Simulation summary

crystal  space group  system  method  result  expt.
ruthenium cobalt nickel silicide (RuCo2NiSi8)  C2/m, #12  -  r2SCAN meta-GGA  unit cell dimension a 12.75 Å; b-axis length 3.787 Å; c-axis lattice parameter 6.639 Å; ρ 5.280 g/cm^3; ⟨dNN⟩ 2.305 Å; cell angle beta (conventional cell) 99.75 degrees  -
silver indium selenide (AgInSe2)  P4/nmm, #129  +3% (001) biaxial strain  GGA-PBEsol  unit cell dimension a 4.031 Å; c-axis lattice parameter 11.06 Å; ρ 7.033 g/cm^3; ⟨dNN⟩ 2.722 Å; minimum distance from In to its nearest neighbors 2.656 Å; longest In–X distance (X = first-shell neighbor) 2.855 Å  unstrained AgInSe2 (chalcopyrite, I-42d): density 5.81 g/cm³ (X-ray)
Ti3Co3Ge2Si  P-6  +3.6% uniaxial strain along [1-100]  r2SCAN meta-GGA  unit cell dimension a 6.211 Å; c-axis lattice parameter 3.700 Å; ρ 6.781 g/cm^3; ⟨dNN⟩ 2.414 Å; minimum distance from Si to its nearest neighbors 2.301 Å; longest Si–X distance (X = first-shell neighbor) 2.582 Å  -
scandium aluminum nitride (ScAlN2)  P4/mmm, #123  -  GGA-PBEsol  unit cell dimension a 3.033 Å; c-axis lattice parameter 4.310 Å; ρ 4.185 g/cm^3; ⟨dNN⟩ 2.145 Å  -
δ3-MoN  -  -1% (0001) biaxial strain  GGA-PBE  unit cell dimension a 5.686 Å; c-axis lattice parameter 5.692 Å; ρ 9.165 g/cm^3; ⟨dNN⟩ 2.142 Å; minimum distance from Mo to its nearest neighbors 2.125 Å; longest Mo–X distance (X = first-shell neighbor) 2.221 Å  unstrained MoN (hexagonal): density 9.2 g/cm³ (298 K); unstrained MoN (hexagonal, N superlattice, P63mc): a = 5.725, c = 5.608 Å
Ca3NAs  Pnma  -  GGA-PBEsol  unit cell dimension a 6.646 Å; b-axis length 9.442 Å; c-axis lattice parameter 6.646 Å; ρ 3.331 g/cm^3; ⟨dNN⟩ 2.508 Å; minimum distance from Ca to its nearest neighbors 2.372 Å  a = 6.72, b = 9.534, c = 6.725 Å (diffraction, on the paper's own axes)
RuNiGe2  P21/m  -1.2% biaxial strain in the (001) plane  GGA-PBEsol  unit cell dimension a 5.591 Å; b-axis length 3.066 Å; c-axis lattice parameter 6.399 Å; ρ 9.234 g/cm^3; ⟨dNN⟩ 2.386 Å; minimum distance from Ni to its nearest neighbors 2.363 Å  -
BaSeO4  F-43m, #216  -  GGA-PBEsol  unit cell dimension a 7.571 Å; ρ 4.291 g/cm^3; ⟨dNN⟩ 1.904 Å  -
lutetium cobalt germanide (Lu2CoGe4)  Cmcm, #63  -  GGA-PBE  unit cell dimension a 3.951 Å; b-axis length 34.12 Å; c-axis lattice parameter 3.894 Å  -
RuCoIr2Si8  P2/m  -  GGA-PBE  unit cell dimension a 6.979 Å; b-axis length 3.884 Å; c-axis lattice parameter 7.016 Å; ρ 7.184 g/cm^3; ⟨dNN⟩ 2.369 Å; cell angle beta (conventional cell) 110.8 degrees  -
Ga3PAs2  P3m1, #156  -  GGA-PBE  unit cell dimension a 4.006 Å; c-axis lattice parameter 9.811 Å; ρ 4.750 g/cm^3; ⟨dNN⟩ 2.433 Å  -
orthorhombic Cu2GeSe3  Imm2, #44  -  r2SCAN meta-GGA  unit cell dimension a 3.986 Å; b-axis length 11.73 Å; c-axis lattice parameter 5.540 Å; ρ 5.600 g/cm^3; ⟨dNN⟩ 2.386 Å; minimum distance from Ge to its nearest neighbors 2.375 Å  a = 11.86, b = 3.96, c = 5.485 Å (on the paper's own axes), density 5.57 g/cm³
yttrium scandium gallium nitride (YScGaN3)  Imm2, #44  -  r2SCAN meta-GGA  unit cell dimension a 3.209 Å; b-axis length 4.694 Å; c-axis lattice parameter 9.556 Å; ρ 5.668 g/cm^3; ⟨dNN⟩ 2.202 Å  -
MgSiN2  R-3m  -  GGA-PBE  unit cell dimension a 2.849 Å; c-axis lattice parameter 14.67 Å; ρ 3.884 g/cm^3; ⟨dNN⟩ 1.998 Å  a = 2.838, c = 14.558 Å (powder); MgSiN2 (Pna21): density 3140 kg/m³ (ceramic, 300 K)
MoTaSe2Te2  P3m1, #156  +1.2% (0001) biaxial strain  rev-vdW-DF2  unit cell dimension a 3.531 Å; c-axis lattice parameter 13.44 Å; ρ 7.893 g/cm^3; ⟨dNN⟩ 2.650 Å; minimum distance from Te to its nearest neighbors 2.742 Å; longest Te–X distance (X = first-shell neighbor) 2.801 Å  -
mercury bismuth oxide (HgBiO2)  P63/mmc, #194  -  GGA-PBE  unit cell dimension a 3.665 Å; c-axis lattice parameter 13.93 Å; ρ 9.050 g/cm^3; ⟨dNN⟩ 2.322 Å; minimum distance from O to its nearest neighbors 2.286 Å; longest O–X distance (X = first-shell neighbor) 2.430 Å  -